DFT results

[PBEsol] hexagonal tungsten carbide: second-order elastic constant C33 = 990 GPa, second-order elastic constant C44 = 321 GPa, second-order elastic constant C66 = 244 GPa; vs observed: C33 = 972 GPa (single crystal, ultrasonic pulse-echo), C44 = 328 GPa (single crystal)
[r²SCANh] pseudobrookite magnesium dititanate: second-order elastic constant C33 = 279 GPa, second-order elastic constant C44 = 85.5 GPa, second-order elastic constant C66 = 57.2 GPa
[BLYP] PbF2 (Fm-3m): second-order elastic constant C33 = 98.4 GPa, second-order elastic constant C44 = 19.4 GPa, second-order elastic constant C66 = 19.4 GPa; vs observed: C44 = 24.54 GPa (fluorite, single crystal)
[r²SCAN+rVV10] CsCl-type cesium iodide: second-order elastic constant C33 = 26.9 GPa, second-order elastic constant C44 = 9.0 GPa, second-order elastic constant C66 = 9.0 GPa; vs observed: C44 = 6.2 GPa (single crystal, 298 K, adiabatic)
[optB88-vdW] half-Heusler titanium nickel tin (F-43m): second-order elastic constant C33 = 220 GPa, second-order elastic constant C44 = 65.0 GPa, second-order elastic constant C66 = 65.0 GPa
[B3LYP] rock-salt rubidium iodide (Fm-3m): second-order elastic constant C33 = 20.1 GPa, second-order elastic constant C44 = 3.3 GPa, second-order elastic constant C66 = 3.3 GPa; vs observed: C44 = 2.79 GPa (300 K)
[BLYP] Li2GeO3 (lithium metagermanate) (Cmc21): second-order elastic constant C33 = 130 GPa, second-order elastic constant C44 = 50.7 GPa, second-order elastic constant C66 = 36.5 GPa
[B3LYP] Ti2AlN (P63/mmc): second-order elastic constant C33 = 295 GPa, second-order elastic constant C44 = 124 GPa, second-order elastic constant C66 = 126 GPa
[revPBE+D3] fcc copper: second-order elastic constant C33 = 227 GPa, second-order elastic constant C44 = 114 GPa, second-order elastic constant C66 = 114 GPa; vs observed: C44 = 75.3 GPa (cubic, single crystal, 298 K, adiabatic), C66 = 75.2 GPa (single crystal)
[HSEsol] YAl2 (yttrium dialuminide) (Fd-3m): second-order elastic constant C33 = 194 GPa, second-order elastic constant C44 = 64.2 GPa, second-order elastic constant C66 = 64.2 GPa
[revPBE] sillenite Bi12TiO20: second-order elastic constant C33 = 83.3 GPa, second-order elastic constant C44 = 10.2 GPa, second-order elastic constant C66 = 10.2 GPa; vs observed: C44 = 24 GPa (295 K)
[PBEsol] LaB6 (lanthanum hexaboride) (Pm-3m): second-order elastic constant C33 = 489 GPa, second-order elastic constant C44 = 91.0 GPa, second-order elastic constant C66 = 91.0 GPa; vs observed: C44 = 84 GPa (single crystal, 200 K, ultrasonic)
[optB88-vdW] corundum-type V2O3 (R-3c): second-order elastic constant C33 = 349 GPa, second-order elastic constant C44 = 133 GPa, second-order elastic constant C66 = 85.7 GPa; vs observed: C33 = 316 GPa (high-temperature metallic phase, 298 K), C44 = 80 GPa (high-temperature metallic phase, 273 K)
[r²SCAN0] B2 TiNi (Pm-3m): second-order elastic constant C33 = 245 GPa, second-order elastic constant C44 = 130 GPa, second-order elastic constant C66 = 130 GPa; vs observed: C44 = 40 GPa (B2)
[r²SCAN+D4] hcp Ru (P63/mmc): second-order elastic constant C33 = 705 GPa, second-order elastic constant C44 = 201 GPa, second-order elastic constant C66 = 209 GPa; vs observed: C33 = 624.2 GPa (hcp, single crystal, 298 K, adiabatic), C44 = 189.2 GPa (hexagonal, single crystal, 293 K, ultrasonic), C66 = 187.5 GPa (hcp, 300 K)
[AM05] γ′-Ni3Al (Pm-3m): second-order elastic constant C33 = 276 GPa, second-order elastic constant C44 = 148 GPa, second-order elastic constant C66 = 148 GPa; vs observed: C44 = 125.1 GPa (single crystal, 300 K)
[PBEsol] rock-salt BaS (Fm-3m): second-order elastic constant C33 = 104 GPa, second-order elastic constant C44 = 18.2 GPa, second-order elastic constant C66 = 18.2 GPa
[rVV10] C15 ZrMo2 (Fd-3m): second-order elastic constant C33 = 256 GPa, second-order elastic constant C44 = 65.6 GPa, second-order elastic constant C66 = 65.6 GPa
[MS2] chalcopyrite copper gallium selenide: second-order elastic constant C33 = 95.5 GPa, second-order elastic constant C44 = 42.0 GPa, second-order elastic constant C66 = 42.6 GPa
[r²SCAN+D3] wurtzite copper(I) hydride: second-order elastic constant C33 = 178 GPa, second-order elastic constant C44 = 38.7 GPa, second-order elastic constant C66 = 37.6 GPa
[rVV10] zircon-type lutetium orthophosphate: second-order elastic constant C33 = 365 GPa, second-order elastic constant C44 = 78.9 GPa, second-order elastic constant C66 = 22.1 GPa; vs observed: C33 = 382 GPa (Brillouin scattering), C44 = 84.6 GPa (Brillouin scattering), C66 = 21.7 GPa (Brillouin scattering)
[optB86b-vdW] Bi2MnTe4 (manganese bismuth telluride) (R-3m): second-order elastic constant C33 = 40.3 GPa, second-order elastic constant C44 = 23.5 GPa, second-order elastic constant C66 = 22.2 GPa
[r²SCANh] body-centered cubic barium metal: second-order elastic constant C33 = 12.4 GPa, second-order elastic constant C44 = 9.4 GPa, second-order elastic constant C66 = 9.4 GPa; vs observed: C44 = 9.5 GPa (single crystal)
[revTPSS] wolframite indium tantalate: second-order elastic constant C33 = 289 GPa, second-order elastic constant C44 = 71.4 GPa, second-order elastic constant C66 = 72.0 GPa